Calculated properties

Au5Pt4 [I4/mmm]
functional: EAM (force field)
elastic constant C44: 46.38 GPa
Poisson's ratio (Hill average): 0.391
longitudinal speed of sound in a polycrystal: 3.233 km/s
transverse speed of sound in a polycrystal: 1.366 km/s
elastic Debye temperature: 178.3 K

InSnBi [F-43m], (110) surface, 12.9 Å film
functional: HSE
work function: 4.22 eV

CuPd2Pt6 [P-6m2]
functional: GGA-PBEsol
energy of formation: 0.01 eV/atom

SnHfS2 [R-3m]
functional: PET-MAD-S 1.6 (machine-learned potential)
shear modulus (Hill average): 24.76 GPa
Young's modulus (Hill average): 64.02 GPa
elastic constant C11: 110.8 GPa
elastic constant C12: 31.46 GPa
elastic constant C13: 10.24 GPa
elastic constant C33: 138.2 GPa

AlZn2Ba2 [C2/m], Li_Zn (9-fold site), 1 out of 12
functional: PET-OMAD-S (machine-learned potential)
substitution energy: 0.44 eV

palladium diselenide (PdSe2) [Pa-3], Nb_Pd, 1 out of 8
functional: TASK
density of states within about 0.4 eV of the Fermi level: 0.572 states/eV per atom

Ba2Sr8Mg [C2/m], (110) surface, 18.2 Å film
functional: r²SCAN+SOC
density of states within about 0.2 eV of the Fermi level: 1.351 states/eV per atom

Sn6SiO8 [F-43m]
functional: MACE-MPA-0 (machine-learned potential)
shear modulus (Hill average): 11.03 GPa
Young's modulus (Hill average): 28.86 GPa
elastic constant C11: 32.33 GPa
elastic constant C12: 21.58 GPa
elastic constant C44: 17.76 GPa
Poisson's ratio (Hill average): 0.309

Cu2CdSiS3Se [Cm]
functional: GGA-PBEsol
hole mass (harmonic mean over directions): 0.412 m_e
shear modulus (Hill average): 29.36 GPa
Young's modulus (Hill average): 78.62 GPa
Poisson's ratio (Hill average): 0.339
longitudinal speed of sound in a polycrystal: 5.043 km/s

TiVMoCo [F-43m], (110) surface, 10.5 Å film
functional: GGA-PBEsol
theoretical band gap: 0.00 eV

half-Heusler RhHfAs, V_Rh⁰, supercell size: 24 atoms
functional: r²SCAN
mean outward shift of the defect site's first shell of neighbours: -0.111 Å
largest shift of a host atom: 0.181 Å

CoIn6 [P4/mmm]
functional: r²SCAN
volume: 23.0 Å³/atom

TaTi7C4 [R3m], V_Ti⁰ (site 3 of 3), pure-element reservoirs, 24-atom supercell
functional: GGA-PBEsol
defect formation energy: 4.82 eV

AlAg6 [R-3]
functional: MACE-MPA-0 (machine-learned potential)
bulk modulus: 82 GPa

As2OSe2 [C2/m]
functional: SOGGA
remark: doubtful: it includes the strain energy of another functional's geometry
energy of formation: -0.41 eV/atom

CaF2 [Fm-3m], Pd substituting for Ca, 1 in 8
functional: B3LYP
remark: doubtful
theoretical widest gap near the Fermi level: 3.869 eV
experiment: undoped CaF2 (Fm-3m): band gap = 12.0 eV (298 K)

Mo3Nb2Ta [P2/m]
functional: PET-MAD-S 1.6 (machine-learned potential)
volume: 16.8 Å³/atom

Hf2TaS5Te [P3m1], Se substituting for S (site 4 of 5), 1 in 20
functional: r²SCAN+D3(BJ)
lattice constant a: 3.584 Å
lattice constant c: 18.28 Å
mean distance from the doped site to its 3 nearest neighbours: 2.651 Å
change in volume per atom: 0.608 %

FeLiSiO4 [Pc], V_O⁰ (site 2 of 4), pure-element reservoirs, 28-atom supercell
functional: r²SCAN
defect formation energy: 5.35 eV

ordered GeS0.25Se0.75 [Pm]
functional: r²SCAN
theoretical widest gap near the Fermi level: 1.131 eV
theoretical gap between filled and empty levels: 1.131 eV
experiment: GeS0.25Se0.75 (alloy, Pnma): band gap = 1.27 eV (nanostructure, diffuse reflectance)

PdRh7 [Fm-3m], Li_Pd, 1 out of 4
functional: OFR2
remark: doubtful: it includes the strain energy of another functional's geometry
substitution energy: -0.47 eV

Pt2Ta(001) [I4/mmm], film thickness 4.2 Å
functional: r²SCAN
density of states within about 0.2 eV of the Fermi level: 1.104 states/eV per atom

ilmenite-type zinc metatitanate(10-11), film thickness 12.5 Å
functional: r²SCAN
surface energy: 1.26 J/m2

NiCdF4(100) [Cmmm], film thickness 10.4 Å
functional: LDA+U
ionization energy: 8.22 eV